First-principles data

Task: estimate the CHGNet 0.3.0 (machine-learned potential) result for ThCr2Si2-type LaIr2Si2.
Answer: cell volume per atom 17.9 Å³/atom
When it is measured, the volume is 17.18 Å³/atom (diffraction).

Task: estimate the rVV10 result for CrBN2 (P-6m2) (remark: without LO-TO splitting).
Answer: highest phonon wavenumber at q = 0 (without LO–TO splitting) 1040 cm^-1

Q: What does r2SCANh give for SrPbPI (R3m)?
A: The calculated direct band gap is 2.245 eV.

Q: What does PBE+D3 give for CdZnTe2 (P3m1)?
A: The calculated E_g is 0.68 eV.

Task: estimate the PBE result for Mg3O2Te (P-3m1) (remark: doubtful: differences from other cells or methods may come from unequal k-meshes, smearings or other settings).
Answer: shear modulus (VRH average) 29.70 GPa, Hill-averaged Young's modulus 79.73 GPa, C11 119.9 GPa, C12 66.29 GPa, C13 66.25 GPa and C33 120.9 GPa

Task: estimate the PBEsol result for HfZrO4 (HZO) (Cmmm) (biaxial ε_∥ = -1.5%, (001) plane).
Answer: min. optical phonon freq. at Γ (imag. as negative) 85.45 cm^-1, relative permittivity ε_r (electronic contribution, averaged over directions) 4.960 and directionally averaged long-wavelength refractive index 2.227

Task: estimate the HSE06@PBE result for GeSi3O8 (C2/m).
Answer: calculated E_g 5.54 eV

Task: estimate the r2SCAN result for MgIr2O4 (Fd-3m).
Answer: cell volume per atom 11.7 Å³/atom

Q: What does HSE06@PBE give for Y2TaNbO8 (C222) (at p = 6 GPa)?
A: The calculated E_g is 4.09 eV.

Q: What does PBE give for HfZrTiSe6 (P3m1)?
A: The formation energy from the elements is -0.91 eV/atom.

Task: estimate the PBEsol result for SrMg2N2 (P4mm) (-0.5% uniaxial deformation along [100]).
Answer: m_h* (harmonic average over directions) 1.151 m_e, energy relative to the unstrained structure 0.234 meV atom⁻¹ and uniaxial tensile stress (negative in compression) -0.863 GPa

Q: What does HSE06@PBE give for In2Ga3YN6 (P3m1) (biaxial ε_∥ = +1.5%, (0001) plane)?
A: The calculated E_g is 1.53 eV.

Q: What does rSCAN give for WTeO6 (P4cc) (remark: doubtful: it includes the strain energy of another functional's geometry)?
A: The formation energy from the elements is -1.63 eV/atom.

Q: What does PET-OMat-S (machine-learned potential) give for Mn2Fe3Co7 (Fmmm)?
A: The shear modulus (VRH average) is 111.7 GPa, the Hill-averaged Young's modulus is 212.6 GPa, the Poisson's ratio (Voigt–Reuss–Hill average) is -0.048, the v_L (polycrystal) is 4.848 km s⁻¹, the transverse elastic wave velocity in the polycrystal is 3.506 km s⁻¹ and the elastic Debye temperature θ_D is 514.9 K.

Task: estimate the WC result for a sheet of Ge.
Answer: electronic density of states near the Fermi level (within about 0.2 eV) 0.118 states/eV per atom

Q: What does PBE give for Cd4P6ICl (C2)?
A: The cell volume per atom is 24.1 Å³/atom.

Q: What does HSEsol give for cubic strontium titanate (Pm-3m)?
A: The calculated E_g is 3.18 eV.
In experiments on it, the band gap is 3.3 eV (cubic perovskite, indirect, approximate).

Task: estimate the PET-OMat-S (machine-learned potential) result for Zn5S4Se (R3m) (remark: without LO-TO splitting).
Answer: highest phonon wavenumber at q = 0 (without LO–TO splitting) 325 cm^-1

Task: estimate the PBE result for In2NAs (P3m1) (remark: doubtful).
Answer: mean magnitude of the group velocity on the Fermi surface 3.177 10⁵ m/s

Task: estimate the PET-OMAD-S (machine-learned potential) result for GeSi13 (R3).
Answer: cell volume per atom 20.2 Å³/atom

Task: estimate the PET-OMat-S (machine-learned potential) result for La2CoSnO6 (P4/mmm) (at p = 3 GPa).
Answer: cell volume per atom 12.8 Å³/atom

Task: estimate the PBEsol result for Cd2WC2 (Imm2) (remark: doubtful).
Answer: electronic density of states near the Fermi level (within about 0.2 eV) 0.192 states/eV per atom

Task: estimate the PBE+D3(BJ) result for Pt2SSe3 (P21/m) (-1.5% uniaxial deformation along [001]).
Answer: lattice parameter a 4.858 angstrom, lattice constant b 7.470 angstrom, c 6.350 angstrom, ρ_calc 9.501 g/cc, mean nearest-neighbour distance 2.456 angstrom and shortest bond length from Pt to its first coordination sphere 2.399 angstrom

Q: What does PET-OMat-S (machine-learned potential) give for SrEuAl8 (Cmmm) (remark: without LO-TO splitting)?
A: The highest phonon wavenumber at q = 0 (without LO–TO splitting) is 376 cm^-1.

Task: estimate the B3LYP result for InSc2N3 (P-3m1) (on the lattice of YSc2N3).
Answer: calculated direct band gap 3.658 eV

Q: What does PBEsol give for fluorite calcium fluoride (biaxial ε_∥ = +1%, (001) plane)?
A: The m_h* (harmonic average over directions) is 1.950 m_e.

Task: estimate the PBE result for HfZrSnGeO8 (I-4) (constrained to the HfZrTiGeO8 lattice).
Answer: calculated direct band gap 3.933 eV

Q: What does GW (G0W0 from PBE) give for Sc3AlN4 (P-43m) (+0.75% uniaxial deformation along [110])?
A: The calculated E_g is 3.48 eV.

Task: estimate the PBE result for hexagonal Ta5Si3 (P63/mcm).
Answer: electronic density of states near the Fermi level (within about 0.4 eV) 0.628 states/eV per atom

Task: estimate the PBEsol result for hexagonal tungsten trioxide (P6/mmm) (+2% uniaxial deformation along [1-100]).
Answer: mean transverse strain ε_trans -0.259 %

Q: What does MACE-MPA-0 (machine-learned potential) give for InGa2N3 (C2221)?
A: The formation energy from the elements is -0.31 eV/atom.

Q: What does HSE06@PBE give for GaAlBN3 (C2221)?
A: The calculated direct band gap is 4.706 eV.